Simulation summary

Formula, Symmetry, System, Functional, Remark, Result, experiment
C3H12GaN, R3m, -, PET-MAD-S 1.6+D3(BJ) (machine-learned potential), -, minimum optical phonon frequency ω_min at the Γ point (imaginary modes negative) -82.82 1/cm, -
ordered GaSb0.5P0.5, I-42d, -, PBEsol, -, minimum optical phonon frequency ω_min at the Γ point (imaginary modes negative) 66.39 1/cm, -
chalcopyrite AgAlS2, I-42d, -, r2SCAN, -, "minimum optical phonon frequency ω_min at the Γ point (imaginary modes negative) 36.36 1/cm; κl,avg (300 K) 1.223 W m⁻¹ K⁻¹; κL (⊥ c, 300 K) 1.257 W m⁻¹ K⁻¹; lattice thermal conductivity κL along c at 300 K 1.157 W m⁻¹ K⁻¹; mean κ_lat of the monoisotopic crystal at T = 300 K 1.228 W m⁻¹ K⁻¹", -
HfCo3, Pm-3m, fixed HfIr3 cell, HSE06, doubtful, minimum optical phonon frequency ω_min at the Γ point (imaginary modes negative) 112.5 1/cm, -
GaPO4, F-43m, -, PBEsol, -, minimum optical phonon frequency ω_min at the Γ point (imaginary modes negative) -130.0 1/cm; mean high-frequency relative permittivity 2.155; static refractive index n(0) averaged over directions 1.468; Δn (ne − no) 0.000, "GaPO4 (P3121): electronic permittivity 2.57 (optical); GaPO4 (quartz type, P3121): refractive index 1.603 (at 589 nm)"
NaAgPtBr6, P312, -, PBEsol, -, minimum optical phonon frequency ω_min at the Γ point (imaginary modes negative) -28.22 1/cm, -
WMo2STe3Se2, Cm, -1.5% biaxial strain in the (001) plane, rVV10, -, minimum optical phonon frequency ω_min at the Γ point (imaginary modes negative) 78.86 1/cm, -
ordered Hf0.5Zr0.5RuSb, P-4m2, -, HSEsol, -, minimum optical phonon frequency ω_min at the Γ point (imaginary modes negative) 81.82 1/cm, -